ordered Ge0.125Si0.875C (space group P3m1), -0.75% uniaxial strain along [0001]
functional: GFN1-xTB (tight binding)
calculated band gap Eg: 2.6 eV

Ge2 Se1 Sn2 Te3 (space group Pm), +0.5% biaxial strain in the (001) plane
functional: PBE0@PBE
calculated band gap Eg: 1.4 eV

Se4 Sn1 V1 (space group P-3m1), +2.25% biaxial strain in the (0001) plane, other dimensions held
functional: DFT-LDA
calculated band gap Eg: 0.0 eV

hexagonal LiO
functional: GW (G0W0 from PBE)
calculated band gap Eg: 5.1 eV
observed: optical gap 3.0 eV (powder, 295 K, UV/Vis diffuse reflectance)